DFT results

When a (10-10)-oriented surface of rhombohedral scandium(III) sulfide (Sc₂S₃) (No. 167) (5.5 Å thick film) is calculated with DFT-PBEsol, the EA is 4.9 eV. We ran DFT-PBEsol on the (001) orthorhombic yttrium nickelate perovskite surface (7.7 Å thick film) and found that its magnetic moment is 0.2 μ_B/atom. We ran DFT-PBEsol on substitutional Zr on the Cu site in delafossite copper gallium oxide (No. 166) (dopant: Zr, 14.3%) and found that its total magnetic moment per cell is 1.012 μ_B. Measurements on TiB (Pnma) find a volume of 10.67 Å³/atom (diffraction). When CrB-type titanium monoboride is calculated with DFT (r2SCAN), the average volume per atom is 11 Å³ per atom. When a (100)-cut slab of CaZnAl (≈9-Å-thick layer with the outermost Al substituted by Mg, indices in the ordered crystal's lattice basis) is calculated with DFT-PBEsol (remark: doubtful), the electronic density of states near the Fermi level (within about 0.2 eV) is 0.698 states/eV per atom. We ran HISS on a (110)-cut slab of SrMnZrN₃ (≈9-Å-thick layer with the outermost Sr substituted by Pb, indices in the ordered crystal's lattice basis) and found that its calculated VBM–CBM gap is 1.3 eV. When Ta2NbRu2Cu (P4mm) is calculated with HSE12s, the electronic density of states near the Fermi level (within about 0.2 eV) is 0.457 states/eV per atom. We ran HISS on the (110) surface of AgP3O8 (C2/m) (12.3 Å film) and found that its IP is 8.2 eV. When a (001)-cut slab of NbGaF₆ (≈13-Å-thick layer with the outermost F substituted by Cl, indices in the ordered crystal's lattice basis) is calculated with DFT-PBEsol, the mean NN distance is 2.009 Å, the thickness t measured between outermost atomic centres is 13.40 Å and the distance from a substituent to the closest unsubstituted atom of the slab is 2.309 Å. We ran MS1 on orthorhombic Ta₄GaTe₂Se₂S₄ (No. 44) and found that its electronic density of states near the Fermi level (within about 0.4 eV) is 0.305 states/eV per atom. When trigonal PtNi₃Al₆ (No. 156) is calculated with DFT-PBEsol, the lowest zone-center optical phonon frequency (negative if imaginary) is 92.76 1/cm. When substitutional Bi on the Sn site in a sheet of Sn₂GeS₂Se₄ (dopant: Bi, 25%) is calculated with hybrid DFT (HSE06) (remark: doubtful), the work function φ is 6.2 eV. We ran DFT-PBEsol on tetragonal Y₃Ag₂Al (No. 123) and found that its electronic density of states near the Fermi level (within about 0.4 eV) is 0.767 states/eV per atom. When tetragonal Au₄Cu (No. 139) is calculated with PET-MAD-S 1.6 (machine-learned potential), the Voigt–Reuss–Hill shear modulus is 27.44 GPa, the Young's modulus (Voigt–Reuss–Hill average) is 76.64 GPa, the Poisson's ratio from the Hill-averaged bulk and shear moduli is 0.397, the isotropic aggregate VP is 3.061 km/s, the S-wave velocity of the polycrystalline material is 1.267 km/s and the elastic-constant Debye temperature TD is 167.5 K. We ran DFT (LDA) on the (11-20) rhombohedral NbV₂C₂ surface (No. 166) (6.0 Å thick film) and found that its work function φ is 3.6 eV. When a neutral As vacancy (site 5 of 5) in orthorhombic In₄Ga₂PAs₅ (No. 25) (relative to the pure elements, supercell of 24 atoms) is calculated with DFT-PBEsol, the energy of formation is 2.3 eV. We ran AM05 on a neutral native Mg interstitial in tetragonal Mg₁₄InSn (No. 123) (32-site supercell) and found that its electronic density of states near the Fermi level (within about 0.4 eV) is 0.407 states/eV per atom. We ran rVV10 on hexagonal TaMo₃Se₆Te₂ (No. 187) (remark: doubtful: the cell's symmetry or starting geometry may have kept it from a lower structure) and found that its electronic density of states near the Fermi level (within about 0.4 eV) is 0.282 states/eV per atom. We ran AM05 on substitutional Au on the Co site in cubic VIrCoGa (No. 216) (1-in-8 replacement) (remark: doubtful: it includes the strain energy of another functional's geometry) and found that its ΔE_sub is 1.5 eV. We ran hybrid DFT (HSE06) on substitutional P on the Sb site (site 4 of 4) in rhombohedral In₃AlSb₄ (No. 160) (1-in-16 replacement) and found that its calculated largest spacing between adjacent energy levels near the Fermi level is 0.542 eV and its calculated energy gap between occupied and unoccupied states is 0.542 eV. We ran r2SCAN+SOC on cubic HfAu₂Zn (No. 225) and found that its electronic density of states near the Fermi level (within about 0.2 eV) is 0.399 states/eV per atom and its average band velocity magnitude at EF is 7.407 10⁵ m/s. When substitutional Ir on the Co site in tetragonal SrCo₂PAs (No. 107) (1-in-10 replacement) is calculated with PBEsol+DMFT, the max. long-lived d moment (PM state) is 0.281 μ_B and the maximum instantaneous local moment of a d shell is 1.411 μ_B. We ran hybrid DFT (HSE06) on the (10-10) surface of Ti3Ir2NiGa3 (P-62m) (6.1 Å film) and found that its calculated VBM–CBM gap is 0.0 eV. When the (11-20) surface of Ir2Cu3Al3 (P3m1) (8.3 Å film) is calculated with DFT-PBEsol, the work function φ is 4.8 eV. We ran hybrid DFT (HSE06) on Ta substituting for Mo in Mo3Ir (Pm-3n) (16.7% Ta) and found that its electronic density of states near the Fermi level (within about 0.4 eV) is 0.798 states/eV per atom. We ran PET-OMat-S (machine-learned potential) on orthorhombic Au₃Ag₂BiIn₂ (No. 69) (remark: doubtful: the cell and its end members may not have kept one structure) and found that its enthalpy of mixing ΔH_mix from the Pmmm end members Au₃Ag₃In₂ and Au₃Bi₃In₂ is 29.20 meV per atom. We ran DFT (LDA) on a neutral Ga vacancy in In5Ga2Sn4 (C2/m) (33-atom cell) and found that its electronic density of states near the Fermi level (within about 0.4 eV) is 0.480 states/eV per atom. We ran DFT (r2SCAN) on orthorhombic Cs₂RuF₂I₂Br₂ (No. 69) (remark: doubtful) and found that its average electron effective mass is 5.87 mₑ. When substitutional As on the Sn site (site 2 of 4) in orthorhombic Sn₄Ge₃Si₃ (No. 44) (dopant: As, 12.5%) is calculated with DFT (r2SCAN), the cell length a is 4.207 Å, the b lattice parameter is 4.199 Å, the lattice constant c is 29.62 Å, the mean dopant–neighbour distance over the 4 closest atoms is 2.532 Å and the relative change in volume per atom is -1.194 %. We ran DFT (r2SCAN) on TiPd4Al3 (R-3m) and found that its cell length a is 4.362 Å and its lattice constant c is 21.27 Å. When substitutional Al on the Fe site in tetragonal BaFe₂C₂ (No. 139) (1-in-10 replacement) is calculated with DFT (r2SCAN), the cell length a is 3.466 Å, the lattice constant c is 11.52 Å, the mean dopant–neighbour distance over the 4 closest atoms is 2.041 Å and the relative change in volume per atom is 0.344 %. When Mg substituting for Ag (next to 6 Ag and 6 Co) in Co5Ag3 (P1) (1 in 12) is calculated with DFT-PBEsol, the cell length a is 2.621 Å, the b lattice parameter is 4.601 Å, the lattice constant c is 8.917 Å, the mean dopant–neighbour distance over the 12 closest atoms is 2.664 Å and the relative change in volume per atom is -0.299 %.